* RbPaF6 (Cmme), at 2.5 GPa: r²SCAN+D3(BJ) (remark: doubtful) average electron effective mass 6.73 m_e
* CoFe9MnPt (I4/mmm, No. 139), ordered, space group I4/mmm, 100% unlike pairs: MACE-MPA-0 (machine-learned potential) bulk modulus K 179 GPa
* CoNi5Pt6 (Immm, No. 71): PBEsol+DMFT maximum PM-phase persistent d-shell moment 1.510 μ_B, largest unscreened (instantaneous) d-shell local moment 1.886 μ_B, quasiparticle mass renormalization 1.970
* Al3BP4 (Amm2, No. 38): MVS m_h* (harmonic average over directions) 0.357 m_e
* S4SnTe (P-1, No. 2), +1% biaxial strain parallel to (100): SevenNet-l3i5+D3(BJ) (machine-learned potential) elastic strain energy 0.865 meV/atom, ⟨σ_∥⟩ (tension positive) 0.579 GPa
* La3Ni2Pd2Zn4 (Immm, No. 71): GGA-PBE a-axis lattice constant 4.271 Å, cell parameter along the b axis 7.288 Å, c-axis lattice parameter 14.12 Å
* C2Cu2N2SeTe (P3m1, No. 156): GGA-PBEsol onset energy of strong light absorption (abs. coeff. 10/μm) 2.721 eV, 589 nm reflectivity 21.32 %, RI at 589 nm 2.706, absorption index k at 589 nm 0.155, RI at 193 nm 1.744, absorption index k at 193 nm 1.181
* As4Cd2GeSi (P1, No. 1), lattice fixed to that of Hg2GeSiAs4: BEEF-vdW density of states within about 0.4 eV of the Fermi energy 0.213 states/eV per atom
* W3TiC2Ge2 (P3m1): HSE density of states within about 0.2 eV of the Fermi energy 0.308 states/eV per atom, VRH shear modulus G 103.4 GPa, Hill Young's modulus E_H 270.6 GPa, c11 332.6 GPa, c12 174.9 GPa, c13 193.7 GPa
* Bi2MnSr (I-4m2, No. 119), pressurized to 1.5 GPa: HSE largest atomic spin magnetic moment 4.478 μ_B; vs observed: Bi2MnSr (I4/mmm): ordered moment 3.75 μB (for Mn, at 10 K, by neutron diffraction, on a single crystal)
* CsS4TlY2 (P-6m2, No. 187): HSE atomic volume 28 A^3/atom
* In5P2As3 (I-4m2), +1.6% biaxial strain in the (110) plane: r²SCAN theoretical bandgap 0.2 eV; vs observed: In5P2As3 (alloy, F-43m): band gap 0.79 eV (film, 77 K, photoluminescence)